DFT results

PBE0 run on TaLuS4 in P2/c finished: calculated minimum direct energy gap = 2.549 eV, median ħω of optical transitions = 5.948 eV
r2SCAN-L run on Ta2WS4Se2 in P-6m2, -3% biaxial strain in the (0001) plane finished: electronic density of states near the Fermi level (within about 0.2 eV) = 0.548 states/eV per atom
PBE+U run on CuTmEuS3 in Cmcm finished: mean atomic volume = 21.3 A^3/atom
mBEEF run on Heusler Co2FeGe, +2% biaxial strain in the (001) plane finished: total magnetic moment per atom = 1.50 μB per atom; vs lab value: unstrained Co2FeGe (full-Heusler, Fm-3m): saturation moment per atom 1.385 μB